{"formula": "Ta3NbO10", "sg": "Amm2", "xc": "LDA", "remark": "doubtful: it includes the strain energy of another functional's geometry", "formation energy per atom [eV per atom]": -2.98}
{"formula": "ordered Cd0.2Hg0.8Te", "sg": "I-4m2", "xc": "PBEsol", "volume [Å³/atom]": 35.3}
{"formula": "NbSc3N4", "sg": "Pm-3m", "case": "cell parameters taken from HfSc3N4", "xc": "PET-OMAD-S (machine-learned potential)", "lowest optical phonon frequency at Γ (imaginary shown as negative) [cm^-1]": 209.6}
{"formula": "RhHgPb4", "sg": "I422", "xc": "PBEsol", "volume [Å³/atom]": 24.5}
{"formula": "Sn2AgPt", "sg": "P-3m1", "case": "cell parameters taken from PtCuSn2", "xc": "optB86b-vdW", "near-Fermi-level density of states (DOS, window half-width ≈ 0.2 eV) [states/eV per atom]": 0.388, "average Fermi velocity [10⁵ m/s]": 8.633}
{"formula": "BiSb3SeTe5", "sg": "Imm2", "case": "-0.75% biaxial strain in the (001) plane", "xc": "PET-OMAD-S (machine-learned potential)", "strain energy [meV per atom]": 0.843, "direction-averaged in-plane stress σip (positive for tension) [GPa]": -0.600}
{"formula": "NiBNP", "sg": "P-6m2", "case": "under biaxial strain of -1.2% in the (0001) plane", "xc": "LDA", "volume [Å³/atom]": 12.5}
{"formula": "ordered Hf0.5Zr0.5O2", "sg": "I4_1/a", "case": "under biaxial strain of +2% in the (001) plane", "xc": "TPSS", "electron band mass [mₑ]": 0.82}
{"formula": "rutile tungsten dioxide", "sg": "P4_2/mnm", "measured": "WO2 (P21/c): formation enthalpy = -589.9 kJ/mol, or -2.038 eV/atom", "xc": "PBEsol", "formation energy per atom [eV per atom]": -1.97}
{"formula": "Cu2NiCo", "sg": "P3m1", "xc": "rSCAN", "remark": "doubtful: it includes the strain energy of another functional's geometry", "formation energy per atom [eV per atom]": 0.06}
{"formula": "Ni2CoSi6", "sg": "Cmcm", "xc": "PET-OMat-S (machine-learned potential)", "energy relative to the I4/mmm ordering [meV per atom]": -1.777}
{"formula": "Fe2PtNi9", "sg": "P4/mmm", "xc": "WC", "near-Fermi-level density of states (DOS, window half-width ≈ 0.4 eV) [states/eV per atom]": 1.042, "spin polarization near the Fermi level [%]": -46.84, "maximum spin magnetic moment on a single atom [μB]": 2.766}
{"formula": "ZrCrCN", "sg": "P4/mmm", "xc": "PBEsol", "elastic stiffness constant C12 [GPa]": 179.2, "elastic stiffness constant C13 [GPa]": 104.0, "elastic stiffness constant C33 [GPa]": 447.9, "elastic stiffness constant C44 [GPa]": 125.7, "maximum spin magnetic moment on a single atom [μB]": 1.991, "Poisson's ratio (Voigt–Reuss–Hill average)": 0.234}
{"formula": "MoZrN2", "sg": "P-3m1", "case": "P-3m1 configuration, 8% heteroatomic pairs", "xc": "PET-OMAD-S (machine-learned potential)", "volume [Å³/atom]": 10.9}
{"formula": "ZrSr2GeO6", "sg": "Fm-3m", "case": "cell parameters taken from Sr2ZrSnO6", "xc": "PBE", "calculated E_gap [eV]": 2.95}
{"formula": "InCuAg", "sg": "P3m1", "xc": "PBEsol", "remark": "doubtful: it includes the strain energy of another functional's geometry", "formation energy per atom [eV per atom]": 0.07}
{"formula": "MoTiS4", "sg": "P-6m2", "case": "under biaxial strain of +3% in the (0001) plane, other dimensions fixed", "xc": "r2SCAN+D3(BJ)", "strain energy [meV per atom]": 24.30, "direction-averaged in-plane stress σip (positive for tension) [GPa]": 6.884}
{"formula": "AgRu3S3", "sg": "P6_3/m", "case": "cell parameters taken from Mo3AgS3", "xc": "PBE", "near-Fermi-level density of states (DOS, window half-width ≈ 0.4 eV) [states/eV per atom]": 0.714}
{"formula": "body-centered cubic rubidium", "case": "uniaxial strain ∥ [001]: +3%, transverse dimensions constant", "xc": "PBEsol", "near-Fermi-level density of states (DOS, window half-width ≈ 0.2 eV) [states/eV per atom]": 0.894, "average Fermi velocity [10⁵ m/s]": 7.326, "strain energy [meV per atom]": -0.367, "tension-positive uniaxial stress [GPa]": 0.068}
{"formula": "Ga2Al2P2AsSb", "sg": "Cm", "case": "under biaxial strain of -1.5% in the (100) plane", "xc": "PBEsol", "length of lattice vector a [Å]": 13.42, "cell parameter along the b axis [Å]": 3.956, "length of lattice vector c [Å]": 6.843, "density [g/cc]": 4.194, "mean distance to the closest neighbouring atom [Å]": 2.396, "shortest As nearest-neighbour distance [Å]": 2.399}
{"formula": "CaMg2Sb2", "sg": "P-3m1", "measured": "longitudinal speed of sound = 4.33 km/s (polycrystal), transverse speed of sound = 2.716 km/s (polycrystal)", "xc": "r2SCAN", "elastic stiffness constant C33 [GPa]": 74.48, "elastic stiffness constant C44 [GPa]": 30.26, "Poisson's ratio (Voigt–Reuss–Hill average)": 0.225, "vL (polycrystal) [km/s]": 4.623, "polycrystalline transverse sound velocity [km/s]": 2.754, "Debye temperature derived from elastic moduli [K]": 297.0}
{"formula": "ZrWSe4", "sg": "P-6m2", "xc": "PBE+D3(BJ)", "formation energy per atom [eV per atom]": -0.81}
{"formula": "Be4CdS5", "sg": "R3m", "xc": "PET-OMAD-S (machine-learned potential)", "volume [Å³/atom]": 16.0}
{"formula": "Ta2NbTi2C5", "sg": "C2/m", "case": "under biaxial strain of +2.25% in the (100) plane", "xc": "PBE", "length of lattice vector a [Å]": 10.33, "cell parameter along the b axis [Å]": 3.205, "length of lattice vector c [Å]": 7.838, "density [g/cc]": 9.051, "mean distance to the closest neighbouring atom [Å]": 2.184, "shortest C nearest-neighbour distance [Å]": 2.165}
{"formula": "ScGaO3", "sg": "R3m", "case": "cell parameters taken from GaAlO3", "xc": "PBEsol", "mean distance to the closest neighbouring atom [Å]": 1.888, "average nearest-neighbor distance at the 5-coordinate Sc site [Å]": 1.912}
{"formula": "ScAlO3", "sg": "R32", "case": "-1.5% biaxial strain in the (11-20) plane", "xc": "AM05", "calculated Eg (direct) [eV]": 4.457}
{"formula": "MnS2", "sg": "Pa-3", "xc": "LDA", "remark": "doubtful: it includes the strain energy of another functional's geometry", "relative energy vs. the Pnnm polymorph [meV per atom]": 107.0}
{"formula": "WTiSi4", "sg": "Amm2", "case": "under biaxial strain of -0.8% in the (001) plane", "xc": "PBE", "near-Fermi-level density of states (DOS, window half-width ≈ 0.2 eV) [states/eV per atom]": 0.582, "strain energy [meV per atom]": 1.867, "direction-averaged in-plane stress σip (positive for tension) [GPa]": -2.196}
{"formula": "HfAl2MgO6", "sg": "R32", "xc": "LDA", "formation energy per atom [eV per atom]": -3.42}
{"formula": "CrInNa2O4", "sg": "C2/m", "case": "under biaxial strain of +1.5% in the (001) plane", "xc": "MACE-MPA-0 (machine-learned potential)", "strain energy [meV per atom]": 3.388, "direction-averaged in-plane stress σip (positive for tension) [GPa]": 2.936}
{"formula": "Ge2SiC", "sg": "Cm", "xc": "WC", "remark": "doubtful: the k-mesh, or the interpolation on it, may be too coarse", "near-Fermi-level density of states (DOS, window half-width ≈ 0.2 eV) [states/eV per atom]": 0.337}
{"formula": "CdNa2Ge", "sg": "F-43m", "case": "cell parameters taken from Na2CdPb", "xc": "PBE", "mean distance to the closest neighbouring atom [Å]": 3.250, "average nearest-neighbor distance at the 8-coordinate Ge site [Å]": 3.250}